First-principles data

C<sub>4</sub>H<sub>20</sub>Cl<sub>6</sub>Ir<sub>2</sub>O<sub>6</sub> [P-1], -1.6% biaxial strain in the (001) plane / r²SCAN+D3(BJ) / a-axis length 6.985 Å / b-axis lattice constant 7.265 Å / lattice constant c 8.680 Å / crystal density 3.087 g/cm^3 / average nearest-neighbor distance 1.286 Å / shortest H nearest-neighbour distance 0.979 Å; vs experiment: C4H20Cl6Ir2O6 (P-1): a = 7.144, b = 7.488, c = 8.636 Å (single crystal, 100 K, single-crystal X-ray diffraction, on the paper's own axes)
CsLi<sub>3</sub>Ta<sub>4</sub>S<sub>12</sub> [Im-3] / HSE06 / computed minimum direct band gap 0.671 eV / median energy of optical transitions 1.808 eV
InGa<sub>7</sub>Se<sub>7</sub>S [P3m1], +1% biaxial strain in the (0001) plane / r²SCAN+D3(BJ) / relative change in the (0001) interplanar spacing -0.580 %
Hf<sub>2</sub>Ir<sub>2</sub>Co<sub>2</sub>InPb [P-4m2] / LDA / DOS within ~0.2 eV of E<sub>F</sub> 0.774 states/eV per atom / spin polarisation near the Fermi level -26.40 % / maximum local spin moment 0.989 Bohr magnetons
SrLaRu<sub>2</sub>Ge<sub>2</sub> [P4mm] / HSE06 / computed energy band gap 0.00 eV
C<sub>3</sub>H<sub>6</sub>WN<sub>2</sub>O<sub>6</sub> [P2<sub>1</sub>/m] / rVV10 / volume 10.5 A^3/atom
PbC2O4 [C2/c], +1.6% biaxial strain in the (010) plane / HSE06 / computed minimum direct band gap 4.357 eV
RuWO5 [Amm2], +1.5% biaxial strain in the (100) plane / LAK / DOS within ~0.2 eV of E<sub>F</sub> 0.227 states/eV per atom
CaIrPb<sub>2</sub> [Cmcm] / r²SCAN+rVV10 / volume 23.8 A^3/atom
CoAl<sub>6</sub> [R-3m], no spin / PBEsol / volume 14.9 A^3/atom
CrIBr<sub>2</sub> [C2], spins alternating (100) planes / r²SCAN+rVV10 / maximum local spin moment 2.971 Bohr magnetons / ΔE vs. ferromagnetic start 16.52 meV per Cr atom
SnSi<sub>4</sub> [I-4m2], +1% biaxial strain in the (001) plane / PBEsol / ΔE vs. the undeformed cell 1.891 meV atom⁻¹ / average in-plane stress (tensile positive) 1.331 GPa
thortveitite-type manganese(II) pyrovanadate, -1.6% biaxial strain in the (001) plane / GAM / maximum local spin moment 4.502 Bohr magnetons; vs experiment: unstrained Mn2V2O7 (alpha, triclinic, P-1): ordered moment = 5.19 μB (single crystal, for Mn, 4 K, single-crystal neutron diffraction refinement)
MgZnSe<sub>2</sub> [R3m] / SevenNet-0 (machine-learned potential) / wavenumber of the lowest-lying optical phonon at the Brillouin zone centre (negative if imaginary) 42.77 1/cm
Hf<sub>2</sub>Pt<sub>2</sub>GaBi [P-4m2] / PET-OMat-S+D3(BJ) (machine-learned potential) / volume 20.7 A^3/atom
Pb<sub>4</sub>SnTe<sub>5</sub> [Imm2], on the lattice of Cd4SnTe5 / HSE06 / computed minimum direct band gap 0.703 eV; vs experiment: Pb0.8Sn0.2Te (alloy, Fm-3m): band gap = 0.21 eV (300 K, p-type, electrolyte contact, near-surface region, capacitance-voltage extrapolation)
hexagonal zinc monosulfide, started as wurtzite / HSE06 / formation energy per atom -0.94 eV/atom; vs experiment: ZnS (β, F-43m): formation enthalpy = -203 kJ/mol
Ta<sub>2</sub>Co<sub>2</sub>Ag [P4/mbm] / HSE06 / formation energy per atom 0.17 eV/atom
CaSeO3 [P21/c] / GW (G0W0@PBEsol) / computed minimum direct band gap 6.583 eV
Ba<sub>4</sub>Hf<sub>3</sub>O<sub>10</sub> [I4/mmm], -1% uniaxial strain along [001] / PBEsol / ΔE vs. the undeformed cell 1.216 meV atom⁻¹ / uniaxial stress (tension positive) -2.423 GPa
Nb<sub>5</sub>Cr [P4/mmm] / r2SCAN / DOS within ~0.2 eV of E<sub>F</sub> 1.261 states/eV per atom
Ti<sub>2</sub>Fe<sub>2</sub>Rh<sub>2</sub>GaAl [P-4m2], +4.5% shear strain between [100] and [001] / r2SCAN / ΔE vs. the undeformed cell 10.88 meV atom⁻¹ / shear stress component 5.920 GPa
Bi<sub>7</sub>O<sub>5</sub>F<sub>11</sub> [C2] / PBEsol / a-axis length 13.41 Å / b-axis lattice constant 5.546 Å / lattice constant c 9.154 Å / crystal density 8.589 g/cm^3 / average nearest-neighbor distance 2.266 Å / cell angle beta (conventional cell) 95.75 degrees; vs experiment: a = 13.524, b = 5.529, c = 9.189 Å (293 K, powder X-ray diffraction, on the paper's own axes)
Lu<sub>6</sub>In<sub>2</sub>N [Fm-3m] / r2SCAN / volume 23.3 A^3/atom
A15 Ta<sub>3</sub>Au / HSE06 / formation energy per atom -0.05 eV/atom
AgZnGaS<sub>3</sub> [Cm] / mBJ / electron band mass 0.28 m_e
KLiWO4 [I-4] / HSE06 / computed energy band gap 6.44 eV
SrMgLa<sub>2</sub>O<sub>5</sub> [Immm] / PBEsol+D3 / computed minimum direct band gap 2.987 eV
Hf4Ru3Zn [P4/mmm], at 2 GPa / MACE-MPA-0 (machine-learned potential) / volume 17.1 A^3/atom
Mg<sub>3</sub>Sc<sub>4</sub>Al [P4/mmm] / r2SCAN / formation energy per atom -0.17 eV/atom
A15 Mo<sub>3</sub>Ge / HSE06 (remark: doubtful) / DOS within ~0.2 eV of E<sub>F</sub> 0.438 states/eV per atom
plumbic oxide [I4<sub>1</sub>/amd], +1% biaxial strain in the (100) plane / HSE06 / computed minimum direct band gap 1.386 eV / ΔE vs. the undeformed cell 2.093 meV atom⁻¹ / average in-plane stress (tensile positive) 2.076 GPa